Simulation summary

Crystal, Space group, System, Method, Remark, Result, lab value
orthorhombic ordered W₀.₅Mo₀.₅Se₂, Pmmn, -, HSE06@PBE, -, calculated Eg 1.33 eV, "W0.5Mo0.5Se2 (monolayer, P63/mmc): optical gap 1.57 eV (monolayer, 300 K, photoluminescence)"
hexagonal TaN (tantalum nitride), P6₃/mmc, "(101̄0) slab, film 10.0 angstroms in thickness", SevenNet-0 (machine-learned potential), -, surface energy 1.45 J m-2, -
orthorhombic FePd₃, Pmmm, -, SevenNet-l3i5 (machine-learned potential), -, V/N 14.3 A^3/atom, -
monoclinic ZrSnGeSiO₈, Pm, -, SevenNet-0 (machine-learned potential), -, Debye temperature derived from elastic moduli 632.0 K, -
R-Nb2O5, C2/m, "(110) surface, 11.0 Å film", GGA-PBEsol, -, CBM depth below vacuum 4.30 eV, Nb2O5 (phase not stated): electron affinity 4.25 eV
cubic Ni (nickel), Fm3̄m, "(110) slab, film 3.7 angstroms in thickness", MEAM (force field), -, surface energy 2.10 J m-2, Ni (Fm-3m): mean surface energy 1.73 J/m²
VNbO4, I41md, -, GGA-PBEsol, -, V/N 10.8 A^3/atom, -
monoclinic MnBiS₂Cl, C2/m, "neutral sulfur-on-chlorine antisite defect (SCl), supercell of 30 atoms", GGA-PBEsol, -, average outward displacement of the defect's nearest neighbors -0.134 Å; maximum host-atom displacement 0.414 Å, -
hexagonal ordered NiSe₀.₅S₀.₅, P6̄m2, -, GGA-PBE, -, E_form -0.23 eV/atom, -
cubic yttrium oxide, -, "titanium substituting for yttrium (TiY) (site 2 of 2), 1/16 substitution", SevenNet-l3i5+D3(BJ) (machine-learned potential), -, substitution energy 2.14 eV, -
monoclinic LuZrAu₄, C2/m, -, r2SCAN meta-GGA, -, calculated Eg 0.00 eV, -
monoclinic Ti₂CrN₃, C2/m, -, TPSS, -, magnetic moment 0.31 μB per atom, -
(112̄0) ferroelectric lithium tantalate surface, R3c, film 10.3 angstroms in thickness, GGA-PBEsol, -, surface energy 1.33 J m-2, -
(101̄0) wurtzite gallium nitride surface, P6₃mc, film 5.5 angstroms in thickness, GGA-PBE, -, CBM depth below vacuum 3.77 eV, "electron affinity 4.06 eV ((10-10) face, scanning tunnelling spectroscopy in vacuum)"
tetragonal NaAgLi₂S₂, P4̄m2, -, PET-OMAD-S (machine-learned potential), -, V/N 18.1 A^3/atom, -
WC-type niobium nitride, P6̄m2, -, GGA-PBEsol, doubtful: it includes the strain energy of another functional's geometry, E_form -1.37 eV/atom, "NbN (ε, hexagonal, P63/mmc): formation enthalpy -234 kJ/mol"
trigonal ordered Al₀.₂₅Ga₀.₇₅N, P3m1, "carbon substituting for nitrogen (CN) (site 4 of 4), 1/16 substitution", GGA-PBEsol, -, substitution energy 3.56 eV, -
HfSTe, -, "V substituting for Hf in a sheet, under +2% of biaxial strain in its plane, 25% V", PBEsol+U, doubtful, electron work function 5.40 eV, -
(112̄0) rhombohedral Ta₂CAl surface, R3̄m, film 7.7 angstroms in thickness, GGA-PBE, doubtful: it includes the strain energy of another functional's geometry, surface energy 2.64 J m-2, -
W, Pm-3n, "(111) surface, 8.4 Å film", GGA-PBEsol, -, average nearest-neighbour interatomic distance 2.594 Å; slab thickness between the outermost nuclei 6.799 Å; shortest interatomic distance 2.566 Å, -
(112̄0) trigonal Ga₂AlAsSb₂ surface, P3m1, film 8.5 angstroms in thickness, DFT-LDA, doubtful: it includes the strain energy of another functional's geometry, surface energy 0.64 J m-2, -
HCu2PO5, Pnnm, "N substituting for O (site 2 of 4), 1 in 20", GGA-PBE, -, a 8.158 Å; unit-cell parameter b 8.596 Å; lattice constant c 5.976 Å; average nearest-neighbor distance at the doped site 1.672 Å; change in average atomic volume 0.370 %, -
hexagonal NiCu, P6̄m2, -, r2SCAN meta-GGA, doubtful, largest local magnetic moment (spin contribution) 0.299 Bohr magnetons, -
monoclinic Ga₃Al₂P₄As, Cm, -, GGA-PBE, -, hole effective mass mh* harmonically averaged over directions 0.274 m_0, -